DFT results

| Formula | Space group | System | experimental value | Theory | Remark | Result |
|---|---|---|---|---|---|---|
| SiGe | P1 | neutral silicon vacancy (site 4 of 5), 30-atom host supercell, Ge-rich regime | - | DFT (LDA) | doubtful: it includes the strain energy of another functional's geometry | ΔEf 2.7 eV |
| Cs3As2I9 | P-3m1 | - | - | LAK | doubtful: it includes the strain energy of another functional's geometry | ΔEf -1.1 eV per atom |
| Cd2As3I(001) surface | C2/c | thickness t = 7.8 Å | - | DFT-PBEsol | - | electron affinity 4.4 eV |
| Ge2BiSbTe5 | Cm | - | - | HSEsol | - | computed electronic band gap 0.3 eV |
| In2TeP | R-3m | - | - | LAK | - | electronic DOS in a window of about ±0.4 eV centered on the Fermi energy 0.209 states/eV per atom |
| Zr2InN MAX phase | - | zirconium-site molybdenum, 1 out of 16 | - | MACE-MPA-0 (machine-learned potential) | - | substitution energy E_sub 1.9 eV |
| TaW3Se8 | Pmm2 | - | - | PBE+D3(BJ) | - | ΔEf -0.6 eV per atom |
| NaCl-type tin selenide | - | neutral tin vacancy, 32-atom host supercell, Se-rich regime | - | vdW-DF-cx | doubtful: it includes the strain energy of another functional's geometry | ΔEf -0.1 eV |
| Sn2Si3C2Ge3 | R3m | - | - | DFT (r2SCAN) | - | atomic volume 19 Å³ per atom |
| Co2Ni2Cu(10-11) surface | R-3m | thickness t = 6.4 Å | - | DFT-PBEsol | - | work function φ 4.7 eV |
| WSnTe3Se | C2/m | - | - | PET-OMAD-S (machine-learned potential) | doubtful: it relaxed to a cell whose proportions differ from the given one's by over 8% | ΔEf -0.1 eV per atom |
| rock-salt calcium sulfide | - | neutral calcium vacancy, 32-site supercell | undoped CaS (Fm-3m): band gap 4.43 eV | DFT-PBE | doubtful: the moment doesn't fit the electron count, so bands are partly filled on this k-mesh | computed maximum bandgap in the neighbourhood of the Fermi energy 2.428 eV; computed energy gap between occupied and unoccupied states 0.000 eV |